First-principles data

compound & symmetry & measured & theory & average volume per atom [A^3/atom] \\
\hline
orthorhombic zirconium niobium nitride ZrNbN$_{2}$ & Pmm2, #25 & - & DFT (PBEsol) & 11.3 \\
orthorhombic Ta$_{2}$O$_{5}$ (tantalum pentoxide) & Pmmn, #59 & Ta2O5 (Pmmm): volume = 12.73 Å³/atom (diffraction) & DFT (PBE) & 14.1 \\